{"formula": "Co2Sc3Ge3", "sg": "#63", "case": "+1% biaxial strain in the (001) plane", "xc": "optB86b-vdW", "electronic DOS in a window of about ±0.4 eV centered on the Fermi energy [states/eV per atom]": 0.697}
{"formula": "Mo3NbS7Se", "sg": "#6", "case": "+3% biaxial strain in the (001) plane, other dimensions held", "xc": "r2SCAN+rVV10", "electronic DOS in a window of about ±0.4 eV centered on the Fermi energy [states/eV per atom]": 0.262}
{"formula": "Mo3TaS8", "sg": "#44", "case": "-0.5% uniaxial strain along [001]", "xc": "PBE+D3(BJ)", "remark": "doubtful", "electronic DOS in a window of about ±0.4 eV centered on the Fermi energy [states/eV per atom]": 0.230}
{"formula": "ZrHf2CN2", "sg": "#5", "case": "C2 order", "xc": "DFT-r2SCAN", "electronic DOS in a window of about ±0.4 eV centered on the Fermi energy [states/eV per atom]": 0.254}
{"formula": "Co4Li3O4F3", "sg": "#139", "xc": "DFT (LDA)", "electronic DOS in a window of about ±0.4 eV centered on the Fermi energy [states/eV per atom]": 0.803, "spin polarization near the Fermi level [%]": -75.65, "maximum site-projected spin moment [Bohr magnetons]": 2.521}
{"formula": "NbSeTe", "sg": "#156", "case": "-3.6% biaxial strain in the (0001) plane, other dimensions held", "xc": "PBE+D3(BJ)", "electronic DOS in a window of about ±0.4 eV centered on the Fermi energy [states/eV per atom]": 0.775, "E_strain [meV atom⁻¹]": 34.72, "direction-averaged in-plane stress σip (positive for tension) [GPa]": -7.068}
{"formula": "spinel trinickel tetrasulfide", "case": "-0.8% biaxial strain in the (001) plane", "xc": "DFT-PBEsol", "electronic DOS in a window of about ±0.4 eV centered on the Fermi energy [states/eV per atom]": 0.573, "E_strain [meV atom⁻¹]": 1.296, "direction-averaged in-plane stress σip (positive for tension) [GPa]": -1.682}
{"formula": "Mo2W3Si10", "sg": "#69", "case": "+3% uniaxial strain along [100]", "xc": "DFT-PBE", "electronic DOS in a window of about ±0.4 eV centered on the Fermi energy [states/eV per atom]": 0.124}
{"formula": "Al3B3N5As", "sg": "#38", "xc": "r2SCAN+D3(BJ)", "remark": "doubtful", "electronic DOS in a window of about ±0.4 eV centered on the Fermi energy [states/eV per atom]": 0.149}
{"formula": "Nb4Zr2C3N3", "sg": "#156", "xc": "DFT-PBE", "electronic DOS in a window of about ±0.4 eV centered on the Fermi energy [states/eV per atom]": 0.299}
{"formula": "Ni3PdGeSi", "sg": "#51", "case": "at 4.5 GPa", "xc": "DFT-PBE", "electronic DOS in a window of about ±0.4 eV centered on the Fermi energy [states/eV per atom]": 0.562}
{"formula": "TiRuIr2O8", "sg": "Cmm2", "case": "+0.8% uniaxial strain along [010]", "xc": "DFT-PBEsol", "electronic DOS in a window of about ±0.4 eV centered on the Fermi energy [states/eV per atom]": 0.490}
{"formula": "Re2Mo2S7Se", "sg": "#156", "xc": "PBE+rVV10L", "electronic DOS in a window of about ±0.4 eV centered on the Fermi energy [states/eV per atom]": 0.399}
{"formula": "Ta2TiC3", "sg": "C2/m", "case": "-1.5% uniaxial strain along [100]", "xc": "DFT-PBE", "electronic DOS in a window of about ±0.4 eV centered on the Fermi energy [states/eV per atom]": 0.302, "E_strain [meV atom⁻¹]": 4.442, "stress along the uniaxial loading direction (positive for tension) [GPa]": -9.148}
{"formula": "Al10W3MoTi2", "sg": "#99", "xc": "rSCAN", "electronic DOS in a window of about ±0.4 eV centered on the Fermi energy [states/eV per atom]": 0.500}
{"formula": "FeO", "sg": "I-4m2", "xc": "DFT-PBE", "electronic DOS in a window of about ±0.4 eV centered on the Fermi energy [states/eV per atom]": 1.148, "maximum site-projected spin moment [Bohr magnetons]": 2.770, "expt.": "FeO (Fm-3m): ordered moment = 4.03 μB (for Fe, for the composition Fe₀.₉₉O, at 8 K, by neutron diffraction, on a powder)"}